Computed values

According to HSE06 hybrid DFT, orthorhombic KCeF5 [No. 71] has a theoretical direct band gap of 5.42 eV, a theoretical energy gap including spin-orbit interaction of 5.20 eV and a theoretical direct band gap with SOC of 5.24 eV.
According to r2SCAN meta-GGA, rhombohedral Li6WO6 [No. 148] has an average Bader volume per Li atom of 3.1 Å^3, an average Bader volume per W atom of 8.5 Å^3 and an average Bader volume per O atom of 15.7 Å^3.
At the r2SCAN meta-GGA level, orthorhombic HfRh [No. 62] shows a DOS at E_F with SOC of 0.38 per eV per atom and a cohesive energy with SOC of 6.56 eV atom⁻¹.
At the r2SCAN meta-GGA level, rhombohedral SrMgAg4Ga2 [No. 166] shows a V/N of 20.5 A^3/atom.
At the r2SCAN meta-GGA level, orthorhombic Nb6Sn5 [No. 71] shows a V/N of 20.1 A^3/atom.
According to r2SCAN meta-GGA, tetragonal Ti4NiRh3 [No. 123] has an average Bader volume per Ti atom of 9.7 Å^3, an average Bader volume per Ni atom of 16.4 Å^3 and an average Bader volume per Rh atom of 19.9 Å^3.
According to r2SCAN meta-GGA, the 193Ir Mössbauer spectrum of Sc4NiIrCu2 [R-3m] has an Ir isomer shift δ (vs. Ir metal) of 2.13 mm/s.
At the r2SCAN meta-GGA level, orthorhombic La4RuSn8 [No. 25] shows a magnetization M of 0.00 μB/atom.
According to HSE06 hybrid DFT, monoclinic C6H4BCl3N2Se [No. 12] has a theoretical direct band gap of 2.37 eV and a theoretical energy gap including spin-orbit interaction of 2.32 eV.
At the HSE06 hybrid DFT level, Y2AsP [P4/mmm] shows a theoretical energy band gap of 0.00 eV.
According to r²SCAN+rVV10, Sr2IrP [P21/m] has a L* of 67, an a* coordinate in CIELAB color space of 5, a colour coordinate b* of 1 and a C* (CIELAB color) of 5.
According to r2SCAN meta-GGA, monoclinic Pt3Sn2Ge2 [No. 12] has a L* of 79, an a* coordinate in CIELAB color space of 1, a colour coordinate b* of 2 and a C* (CIELAB color) of 2.
According to r2SCAN meta-GGA, ErNi2P2 [I4/mmm] has an interband part of Im ε(ω) at a photon energy of 0.5 eV of 13, an interband part of Im ε(ω) at a photon energy of 0.75 eV of 28, an interband part of Im ε(ω) at a photon energy of 1 eV of 29, an interband part of Im ε(ω) at a photon energy of 1.25 eV of 31, an interband part of Im ε(ω) at a photon energy of 1.5 eV of 19 and an interband part of Im ε(ω) at a photon energy of 2 eV of 12.
At the r2SCAN meta-GGA level, monoclinic Li2Ca5F12 [No. 12] shows a F 2p orbital occupancy per atom of 5.8 and a DOS-weighted average of E − E_VBM over occupied F 2p states of -1.64 eV.
According to r2SCAN meta-GGA, cubic Cu3HfSe4 [No. 215] has an ω_p of 2.25 eV, a v_F,rms of 2.13 ×10⁵ m/s and a ρ_0λ product of 21.8 ×10⁻¹⁶ Ω m².
According to r²SCAN shifted to the HSE06 gap, rhombohedral lanthanum scandium oxide (LaScO3) [No. 167] has an ordinary-ray index of refraction at a wavelength of 589 nm of 2.13 and a refractive index along the c axis at 589 nm of 2.04. Experimentally, LaScO3 (Pnma) has a refractive index of 2.11 (film, ellipsometry at 400 nm).
At the r²SCAN+U level, tetragonal NaLaFeO4 [No. 107] shows a shortest Fe–O bond length of 1.84 Å, a shortest La–O bond length of 2.29 Å and a shortest Na–O bond length of 2.37 Å.
At the r²SCAN+rVV10 level, monoclinic Ca2BN [No. 12] shows an interband part of Im ε(ω) at a photon energy of 3 eV of 3.2 and an interband part of Im ε(ω) at a photon energy of 5 eV of 3.0.
At the r2SCAN meta-GGA level, cubic Ta5Mn24 [No. 217] shows a smallest manganese–manganese separation d_min of 2.40 Å and a shortest Ta–Mn bond length of 2.74 Å.
At the r2SCAN meta-GGA level, orthorhombic YPdSi2 [No. 62] shows a shortest Pd–Si bond length of 2.37 Å, a smallest silicon–silicon separation d_min of 2.39 Å and a shortest Y–Si bond length of 2.96 Å.
At the r2SCAN meta-GGA level, orthorhombic CeNi4Si [No. 65] shows an unscreened Drude plasma energy of 3.72 eV, a lowest of the three principal unscreened plasma energies of 3.20 eV, a lowest plasmon energy of 16.30 eV, a −ε_1/ε_2 at 633 nm of 0.40, a solar absorptance of an opaque sample of 35 % and a visible light transmittance of a 10 nm film of 23 %.
At the r2SCAN meta-GGA level, RhV2Se4 [C2/m] shows a ⟨q_Bader⟩(Rh) of 0.32 e, a ⟨q_Bader⟩(V) of 1.31 e and a ⟨q_Bader⟩(Se) of -0.73 e.
At the r²SCAN+U level, orthorhombic Bi2MnRuO8 [No. 65] shows a magnetization M of 0.00 μB/atom.
According to r²SCAN+rVV10, orthorhombic Y4SnSbN [No. 63] has an ω_p of 2.51 eV, a v_F,rms of 3.70 ×10⁵ m/s, a ρ_0λ product of 30.6 ×10⁻¹⁶ Ω m², a lowest free-carrier plasma energy of 2.19 eV, a largest principal plasma frequency of 2.67 eV and a resistivity–mean free path product along the best axis of 28.1 ×10⁻¹⁶ Ω m².